tetragonal Cs2RbRuF6 in No. 87 by r2SCAN → net magnetic moment 0.1 μB per atom
CrZn3Se4 in P-43m, spins ferromagnetic by PBEsol → net magnetic moment 0.5 μB per atom
Sc4Mn2Fe2Si3Ge in Pm, +3% biaxial strain in the (010) plane by vdW-DF2 → net magnetic moment 0.5 μB per atom
FeTlAl in I4mm by PBEsol+SOC → net magnetic moment 0.4 μB per atom
trigonal Fe2Ni in No. 164, ε_biax = -2% in the (11-20) plane by LDA → net magnetic moment 1.5 μB per atom
rhombohedral FePd2Au in No. 166 by PBEsol+SOC → net magnetic moment 0.9 μB per atom
Fe2CoPt in I4/mmm by PBEsol → net magnetic moment 1.8 μB per atom
cubic U3ReO12 in No. 229, ε_biax = +2.25% in the (110) plane by HSE06 → net magnetic moment 0.1 μB per atom
trigonal MnSe in No. 164, ε_biax = -2% in the (0001) plane by r2SCAN → net magnetic moment 0.0 μB per atom
orthorhombic MnFePtNi in No. 47 by AM05 → net magnetic moment 1.4 μB per atom
cubic MnCo7 in No. 225, ε_biax = +2% in the (001) plane by MGGAC → net magnetic moment 1.9 μB per atom
tetragonal Co3Pt in No. 139 by PBEsol → net magnetic moment 1.4 μB per atom
tetragonal RaCrS2 in No. 129, (001) biaxial strain, ε∥ = +4.5%, ε⊥ = 0 by r2SCAN → net magnetic moment 1.0 μB per atom
monoclinic MnIrZn4 in No. 12, ε_[100] = +1.5%, uniaxial by HSE06 → net magnetic moment 0.0 μB per atom
Ba2ReNiO6 in Fm-3m by LDA → net magnetic moment 0.2 μB per atom [experimental value: saturation moment per atom 0.1 μB]
URh2Ge2 in I4/mmm by LDA → net magnetic moment 0.0 μB per atom
monoclinic Mg2MnCl6 in No. 12, ferromagnetic by B3PW91 → net magnetic moment 0.6 μB per atom
cubic Nd3FeSn in No. 221 by r2SCAN (remark: doubtful) → net magnetic moment 2.0 μB per atom
Fe2AlB2 MAB phase, ε_[100] = +1.2%, uniaxial by MS-PBEl → net magnetic moment 0.6 μB per atom [experimental value: unstrained Fe2AlB2 (orthorhombic Fe2AlB2 type, Cmmm): saturation moment per atom 0.5 μB (powder, SQUID magnetometry)]
tetragonal Ti2Cu3 in No. 129, +2.25% shear deformation between [100] and [001] by HSE06 → net magnetic moment 0.1 μB per atom
ZnCdMnNbO6 in P1, spins alternating (100) planes by r2SCAN → net magnetic moment 0.0 μB per atom
orthorhombic Co2Au3In2Bi in No. 25 by r2SCAN → net magnetic moment 0.4 μB per atom
trigonal VW3Se7Te in No. 156 by PBEsol → net magnetic moment 0.1 μB per atom
tetragonal Co4CuIn3 in No. 123 by OFR2 → net magnetic moment 0.5 μB per atom
IrRh2Co2Pt3 in Fmmm, on the lattice of IrRh2Co2Ni3 by PBEsol (remark: doubtful) → net magnetic moment 0.5 μB per atom
cubic WRu in No. 221 by HSE06 → net magnetic moment 0.7 μB per atom
trigonal BaTaRhO6 in No. 149 by HSE06 → net magnetic moment 0.2 μB per atom
cubic CmPt2 in No. 227, +1% strain along the [111] axis, no transverse cell relaxation by rVV10 → net magnetic moment 2.3 μB per atom
O'3-NaNiO2 in No. 12, ε_biax = -1.5% in the (001) plane by PBEsol → net magnetic moment 0.2 μB per atom
Fe4Mn8In3Ga in Pm-3m by PBEsol → net magnetic moment 1.9 μB per atom
monoclinic Fe2Pd3Ni3 in No. 6, ε_biax = +1.5% in the (001) plane by LDA (VWN) → net magnetic moment 1.0 μB per atom
Pd2PtNi5 in Cmmm by BEEF-vdW → net magnetic moment 0.6 μB per atom